DFT results

formula, symmetry, system, functional, remark, result, expt.
TaTiSiGe, Pmm2, -, r²SCAN, -, calculated band gap 0.00 eV, -
Al8Se5S3, Pm, -, PBE+D3(BJ), -, hole effective mass (harmonic mean over directions) 0.487 mₑ, -
MgSnN2, R3m, -, r²SCAN, -, V/N 14.1 Å³ per atom, -
Li2CdZnP2, R3m, -2% equibiaxial strain in (0001), HSE06@PBE, -, calculated band gap 1.77 eV, -
InAlN2, P3m1, -, MACE-MPA-0 (machine-learned potential), -, V/N 13.2 Å³ per atom, -
Ni2Hg3Ge, Fd-3m, -, PBE, -, maximum spin magnetic moment on a single atom 0.000 Bohr magnetons, -
YMn2GeC, Cmcm, ferromagnetic order, optB86b-vdW, doubtful: it includes the strain energy of another functional's geometry, formation energy per atom -0.47 eV per atom, -
InGa3O6, Cm, "(010) plane strained biaxially by -3%, remaining dimensions unchanged", PBE, -, CBM effective mass 0.23 mₑ, -
Co, Fm-3m, 10 GPa, PBE, -, V/N 10.4 Å³ per atom, "Co (Fm-3m) at ambient pressure: volume 11.13 Å³/atom (291 K, diffraction)"
cubic perovskite SrTiO3, -, -, PBE, without LO-TO splitting, highest Γ-point phonon frequency 513 cm^-1, "highest zone-centre phonon 546.1 cm⁻¹ (cubic perovskite, single crystal, 300 K, FTIR reflectivity)"
MgZnO2, P3m1, P3m1 order with 17% unlike pairs, vdW-DF-C09, -, calculated band gap 1.47 eV, "Mg0.5Zn0.5O (alloy): band gap 4.5 eV (film, metastable solid solution)"
GeSi3O8, P-4m2, 9 GPa, PBE, -, change in cell volume -5.720 %, -
WMoN2, P-3m1, -, PET-OMat-S (machine-learned potential), -, formation energy per atom -0.38 eV per atom, -
AgCuAl, Imm2, at 1.5 GPa, MACE-MPA-0 (machine-learned potential), doubtful, V/N 14.5 Å³ per atom, -
Li4CoCuIn2, R3m, +0.75% biaxial strain in the (11-20) plane, PBEsol, -, perpendicular strain ε_⊥ along the (11-20) normal -0.459 %, -
PtNi3Al4, R3, -, MACE-MPA-0 (machine-learned potential), -, V/N 13.0 Å³ per atom, -